DFT results

Q: What does HSE06 give for Rb2ZrAs2 (P42/mcm, no. 132)?
A: The calculated energy gap is 1.12 eV.

Task: estimate the AMSET without the carriers' screening of phonons (r²SCAN's bands fitted to HSE06's, with spin-orbit coupling) result for Cu2SiO3 (Cmc21).
Answer: POP share of the total hole scattering rate at 900 K (pure crystal) 94 %, best-to-worst-axis S²σ ratio at 900 K from AMSET, at the hole concentration that maximises the best-axis S²σ 8.9, doping-optimised p-type AMSET power factor along the most favourable axis at 900 K 8.5 μW/(cm K²), hole conductivity σp from AMSET (10¹⁹ holes/cm³, 900 K) 1 S/cm and μh (p = 10¹⁹ cm⁻³, 900 K, AMSET) 1 cm² V⁻¹ s⁻¹

Q: What does r²SCAN+rVV10 give for HgS (C2/c, no. 15)?
A: The bulk elastic modulus is 25 GPa.
Experimentally, HgS (P3221) has a bulk modulus of 19.4 GPa (powder, high-pressure X-ray diffraction to 20 GPa).

Task: estimate the r²SCAN's bands fitted to HSE06's (with spin-orbit coupling) result for Ag2MgGeS4 (I-42m, no. 121) (temperature: 900, bands: hse06, carriers: holes, doping: 19).
Answer: electronic band gap used (HSE06 hybrid functional, spin-orbit effects included) 1.99 eV

Task: estimate the r2SCAN result for a (111) slab of Mg5Hg2Ga (I4/mcm, no. 140).
Answer: specific surface energy 0.70 J m-2

Q: What does r²SCAN+DMFT at 600 K with no U on the anions, paramagnetic, from the conductivity under 0.5 eV give for rutile-type ReO2 (double counting: following, kelvin: 600, wavelength: 633)?
A: The effective plasma frequency ωp from the DMFT optical spectral weight below 0.5 eV is 5.70 eV.

Q: What does r2SCAN give for Li2In3Ge3 (P3m1, no. 156)?
A: The volume per atom is 23.0 Å³/atom.

Q: What does r2SCAN give for Li2Ti3Sb3 (P63/mcm, no. 193)?
A: The mass per unit volume is 5.69 g/cm3, the formation energy ΔEcp relative to the most competing phases is 118 meV/atom, the cohesive energy is 3.61 eV/atom and the N(EF) is 0.44 per eV per atom.

Task: estimate the HSE06 result for FeAl3N4 (P63mc, no. 186).
Answer: calculated energy gap 3.38 eV

Q: What does r²SCAN+rVV10 give for a (010) slab of KMoOCl5 (C2/m, no. 12)?
A: The specific surface energy is 0.14 J m-2.

Q: What does r²SCAN+rVV10 give for GaAsSe (R-3m, no. 166)?
A: The mass per unit volume is 4.98 g/cm3, the formation energy ΔEcp relative to the most competing phases is 52 meV/atom and the cohesive energy is 3.36 eV/atom.

Q: What does r²SCAN+rVV10 give for a (110) slab of alpha-YC2?
A: The specific surface energy is 0.96 J m-2.